Crystal	Symmetry	System	Theory	Result	observed
monoclinic SnSiO4	P2, No. 3	biaxially strained by +1.2% in the (100) plane	PBEsol	unit-cell edge length a 5.704 Å; lattice parameter b 5.333 Å; c lattice constant 8.499 Å; ρ_calc 4.107 g/cm³; mean nearest-neighbour (NN) spacing 1.721 Å; shortest Si nearest-neighbour distance 1.628 Å	-
calcite LuBO3	R-3c	+1% biaxial strain in the (0001) plane	r2SCAN	unit-cell edge length a 4.977 Å; c lattice constant 15.98 Å; ρ_calc 6.795 g/cm³; mean nearest-neighbour (NN) spacing 1.557 Å; shortest O nearest-neighbour distance 1.384 Å; longest center-to-vertex distance in the O coordination polyhedron 1.384 Å	unstrained LuBO3 (calcite type, R-3c): a = 4.913, c = 16.214 Å; unstrained LuBO3 (phase not stated): density 6.9 g/cm³
rhombohedral Sn2GeSi	R3m, No. 160	-	r2SCAN	unit-cell edge length a 4.269 Å; c lattice constant 21.35 Å; ρ_calc 4.997 g/cm³; mean nearest-neighbour (NN) spacing 2.590 Å	-
orthorhombic K2VS2O7	P21212, No. 18	-	PBE+U	unit-cell edge length a 8.179 Å; lattice parameter b 8.976 Å; c lattice constant 5.398 Å	-
hexagonal lutetium cobalt nickel carbide (Lu5Co4Ni15C6)	P6/mmm, No. 191	-	PBE	unit-cell edge length a 4.942 Å; c lattice constant 16.52 Å	-
orthorhombic tantalum vanadium oxide (TaVO5)	Pmn21, No. 31	biaxially strained by -1.5% in the (100) plane	PBE	unit-cell edge length a 3.800 Å; lattice parameter b 3.921 Å; c lattice constant 12.29 Å; ρ_calc 5.655 g/cm³; mean nearest-neighbour (NN) spacing 1.791 Å; shortest Ta nearest-neighbour distance 1.842 Å	-
tetragonal cerium silver copper germanide (CeAgCuGe2)	I-4m2, No. 119	biaxially strained by -1% in the (001) plane	PBE	unit-cell edge length a 4.203 Å; c lattice constant 10.80 Å; ρ_calc 7.949 g/cm³; mean nearest-neighbour (NN) spacing 2.658 Å; shortest Ge nearest-neighbour distance 2.475 Å; longest center-to-vertex distance in the Ge coordination polyhedron 2.561 Å	-
MgSnPbBr6	P312	at 2 GPa	PBEsol	unit-cell edge length a 7.027 Å; c lattice constant 6.208 Å; ρ_calc 5.190 g/cm³; mean nearest-neighbour (NN) spacing 2.710 Å; shortest Pb nearest-neighbour distance 2.963 Å; longest center-to-vertex distance in the Pb coordination polyhedron 2.963 Å	-
Ho2Mn3Si	Cmcm	-	PBE	unit-cell edge length a 5.184 Å; lattice parameter b 9.144 Å; c lattice constant 8.461 Å	-
tetragonal europium platinum sulfide (EuPt2S3)	P41212, No. 92	-	PBE+U	unit-cell edge length a 6.821 Å; c lattice constant 12.11 Å	-
trigonal iron tantalum oxide (Fe4Ta2O9)	P-3c1, No. 165	biaxially strained by +1.5% in the (0001) plane	PBE	unit-cell edge length a 5.290 Å; c lattice constant 14.13 Å; ρ_calc 7.075 g/cm³; mean nearest-neighbour (NN) spacing 2.008 Å; shortest Ta nearest-neighbour distance 1.925 Å; longest center-to-vertex distance in the Ta coordination polyhedron 2.144 Å	unstrained Fe4Ta2O9 (trigonal corundum-derived, P-3c1): a = 5.232, c = 14.238 Å (296 K, powder XRD)
cubic perovskite cesium magnesium fluoride	-	uniaxial strain ε = -1.5% along [111]	PBEsol	unit-cell edge length a 4.170 Å; ρ_calc 4.908 g/cm³; mean nearest-neighbour (NN) spacing 2.254 Å; shortest Mg nearest-neighbour distance 2.085 Å; longest center-to-vertex distance in the Mg coordination polyhedron 2.085 Å; mean transverse strain ε_trans 0.329 %	-
hexagonal intermetallic AlCu	P-6m2, No. 187	-	LDA	unit-cell edge length a 2.731 Å; c lattice constant 3.989 Å; ρ_calc 5.835 g/cm³; mean nearest-neighbour (NN) spacing 2.542 Å; shortest Al nearest-neighbour distance 2.542 Å; longest center-to-vertex distance in the Al coordination polyhedron 2.731 Å	AlCu (η, C2/m): density 5.31 g/cm³
trigonal intermetallic YHfZr2	P3m1, No. 156	-	PBE	unit-cell edge length a 3.306 Å; c lattice constant 31.63 Å; ρ_calc 7.488 g/cm³; mean nearest-neighbour (NN) spacing 3.187 Å	-
rhombohedral lanthanum lead hafnium oxide (La2PbHfO6)	R-3, No. 148	-	PBE	unit-cell edge length a 6.206 Å; c lattice constant 14.90 Å; ρ_calc 7.615 g/cm³; mean nearest-neighbour (NN) spacing 2.200 Å; shortest Pb nearest-neighbour distance 2.567 Å; longest center-to-vertex distance in the Pb coordination polyhedron 2.567 Å	-
tetragonal vanadium niobium carbide (VNbC2)	P4/mmm, No. 123	-	PBE	unit-cell edge length a 3.079 Å; c lattice constant 4.335 Å; ρ_calc 6.784 g/cm³; mean nearest-neighbour (NN) spacing 2.168 Å	-
orthorhombic AlB3N4	Imm2, No. 44	under 1 GPa	PBE+D3(BJ)	unit-cell edge length a 2.636 Å; lattice parameter b 12.37 Å; c lattice constant 4.707 Å; ρ_calc 2.498 g/cm³; mean nearest-neighbour (NN) spacing 1.498 Å; shortest Al nearest-neighbour distance 1.662 Å	-
La10MnGa3	P63/mmc	-	PBE	unit-cell edge length a 10.16 Å; c lattice constant 9.691 Å	-
monoclinic Br2Cl3F3	Cm, No. 8	uniaxial strain ε = -2.4% along [010]	PBE+D3(BJ)	unit-cell edge length a 8.561 Å; lattice parameter b 6.141 Å; c lattice constant 6.564 Å; ρ_calc 3.116 g/cm³; mean nearest-neighbour (NN) spacing 2.053 Å; shortest Br nearest-neighbour distance 1.917 Å	-
gallium arsenide (GaAs)	-	-	PBE	unit-cell edge length a 5.769 Å; ρ_calc 5.005 g/cm³; mean nearest-neighbour (NN) spacing 2.498 Å; minimum distance from Ga to any other atom 2.498 Å	a = 5.65 Å (300 K), density 5.31 g/cm³ (cubic, 298 K)
hexagonal In2AlBC2	P-6m2, No. 187	under 2 GPa	PBEsol	unit-cell edge length a 3.135 Å; c lattice constant 9.774 Å; ρ_calc 5.819 g/cm³; mean nearest-neighbour (NN) spacing 2.199 Å; average distance from the In site to its 18 nearest neighbors 3.072 Å	-
monoclinic PtCo3Ge2Si2	Pm, No. 6	uniaxial strain ε = +1% along [001]	r2SCAN	unit-cell edge length a 5.281 Å; lattice parameter b 3.258 Å; c lattice constant 6.085 Å; ρ_calc 9.095 g/cm³; mean nearest-neighbour (NN) spacing 2.324 Å; shortest Co nearest-neighbour distance 2.236 Å	-
tetragonal In4NPAs2	P-42m, No. 111	under 2 GPa	PBEsol	unit-cell edge length a 5.698 Å; c lattice constant 5.717 Å; ρ_calc 5.852 g/cm³; mean nearest-neighbour (NN) spacing 2.352 Å	-
orthorhombic tantalum molybdenum sulfide (TaMo3S8)	Imm2, No. 44	-	r2SCAN+D3(BJ)	unit-cell edge length a 3.214 Å; lattice parameter b 24.39 Å; c lattice constant 5.569 Å; ρ_calc 5.517 g/cm³; mean nearest-neighbour (NN) spacing 2.411 Å; shortest Mo nearest-neighbour distance 2.409 Å	-